DFT results

PtCu2 (#164) was studied in LAK, where its average DOS within approximately ±0.2 eV of the Fermi level equals 0.327 states/eV per atom.
ordered Zr0.25Ti0.75O2 (#115) (+0.75% uniaxial strain parallel to [110]) was studied in PBEsol, where its elastic strain energy equals 0.297 meV atom⁻¹ and its uniaxial stress (tension positive) equals 1.125 GPa.
Within PBEsol, chalcopyrite-type zinc tin antimonide (+2.4% (001) biaxial strain) is found to have a unit-cell parameter a of 6.427 Å, a c of 12.30 Å, a crystal density of 5.589 g/cm3, a mean nearest-neighbor separation of 2.698 Å, a shortest Sb–X distance (X in the first shell) of 2.649 Å and a longest center-to-vertex distance in the Sb coordination polyhedron of 2.845 Å. Experiment gives unstrained ZnSnSb2 (chalcopyrite, I-42d) a = 6.273, c = 12.546 Å (298 K) and a density of 5.752 g/cm³ (X-ray).
Within PBE+D3(BJ), ordered AlSe0.75S0.25 (#156) (remark: without LO-TO splitting) is found to have a maximum zone-center phonon frequency (no LO-TO splitting) of 470 cm^-1.
Pb2HfSnO6 (#123) was studied in PBEsol, where its unit-cell parameter a equals 4.103 Å, its c equals 8.133 Å, its crystal density equals 9.793 g/cm3 and its mean nearest-neighbor separation equals 2.207 Å.
Within rigid-ion Morse (force field), alpha-quartz germania is found to have a bulk modulus B of 10 GPa. In experiments on it, the bulk modulus is 39.1 GPa (quartz structure, isothermal, neutron diffraction compression).
NiPt (P-6m2) was studied in PBEsol, where its average DOS within approximately ±0.2 eV of the Fermi level equals 1.704 states/eV per atom, its average Fermi velocity equals 2.467 10⁵ m/s, its spin polarisation near the Fermi level equals -75.72 % and its largest single-site spin moment (m_max) equals 0.849 μ_B. Experimentally, Ni0.5Pt0.5 (alloy, Fm-3m) has an ordered moment of 0.28 μB (for Ni, magnetic diffuse neutron scattering).
Within MEAM (force field), hexagonal close-packed yttrium (+2.4% (0001) biaxial strain) is found to have an elastic strain energy of 9.624 meV atom⁻¹ and an avg. in-plane stress (+ = tension) of 1.860 GPa.
Within GFN1-xTB (tight binding), 3R-tungsten disulphide (external pressure of 0.5 GPa) (remark: doubtful: it relaxed to a cell whose proportions differ from the given one's by over 8%) is found to have a calculated minimum direct energy gap of 2.136 eV. Measurements on WS2 (3R, R3m) at ambient pressure find a smallest direct gap of 2.06 eV (77 K, A exciton transition energy, exciton binding not added).
Within PET-MAD-S 1.6 (machine-learned potential), Nb3WO8 (#10) (remark: without LO-TO splitting) is found to have a maximum zone-center phonon frequency (no LO-TO splitting) of 693 cm^-1.
Within vdW-DF2, Li2PdIn (#216) is found to have a mean atomic volume of 18 Å^3/atom.
Within WC, ordered Ta0.5Nb0.5Sb (#8) is found to have a formation energy from the elements of 0.0 eV per atom.